- SrB2C2 (P4/mbm), pH: 0: a Pourbaix diagram (r2SCAN, with tabulated energies of ions and oxides) Pourbaix decomposition energy at pH 0 and 0.3 V 2.82 eV/atom, proportion of atoms other than O and H forming aqueous or gaseous species at 0.3 V and pH 0 100 %, volume of O-bearing solid corrosion products normalized to the volume of material consumed (pH 0, 0.3 V) 0.0